Simulation summary

[r2SCAN] A15 V3As (Pm-3n), +1% biaxial strain in the (110) plane: volume = 13 Å³/atom
[rev-vdW-DF2] monoclinic Mo₄Se₅S₃ (Cm, no. 8), ε_[010] = -0.5%, uniaxial: volume = 20 Å³/atom
[PBEsol] orthorhombic PtPdSi₂ (Pmn2₁, no. 31), (100)-plane biaxial strain: +2.4%: volume = 15 Å³/atom
[MACE-MPA-0 (machine-learned potential)] orthorhombic lithium copper vanadate (Imma, no. 74), (010)-plane biaxial strain: -1.5%: volume = 11 Å³/atom [measured: unstrained LiCuVO4 (Imma): volume = 10.29 Å³/atom (diffraction)]
[PET-MAD-S 1.6+D3(BJ) (machine-learned potential)] Sc2YAl2N5 (R-3m): volume = 11 Å³/atom
[SevenNet-l3i5+D3(BJ) (machine-learned potential)] monoclinic Al₄As₃Sb (Cm, no. 8), (010)-plane biaxial strain: -0.5%: volume = 24 Å³/atom
[PBE] monoclinic Co₄HfZrSi₄ (C2/m, no. 12): volume = 14 Å³/atom
[PET-OMAD-S (machine-learned potential)] ε-Fe2N-type tungsten semicarbide, (0001)-plane biaxial strain: -1.5%: volume = 12 Å³/atom
[PBE] rhombohedral CdNiSe₂ (R3m, no. 160), (0001)-plane biaxial strain: +1.6%: volume = 25 Å³/atom
[rVV10] trigonal Ge₂ScGaTe₅ (P3m1, no. 156): volume = 30 Å³/atom
[PET-OMat-S (machine-learned potential)] trigonal Mg₂AsI (P3m1, no. 156): volume = 27 Å³/atom
[r2SCAN] NaTiO2 (R3m): volume = 11 Å³/atom
[SevenNet-l3i5 (machine-learned potential)] hexagonal Co₆TiSiGe₅ (P6mm, no. 183), ε_[0001] = -1.5%, uniaxial: volume = 13 Å³/atom
[PBEsol] orthorhombic PbHgSSe (Pmm2, no. 25), at 3 gigapascals: volume = 23 Å³/atom
[PBE+D3(BJ)] orthorhombic Ta₂WMoS₈ (Pmm2, no. 25), (010)-plane biaxial strain: -1%: volume = 18 Å³/atom
[rigid-ion Morse (force field)] TiSi3O8 (P3m1), +1.5% biaxial strain in the (10-10) plane: volume = 19 Å³/atom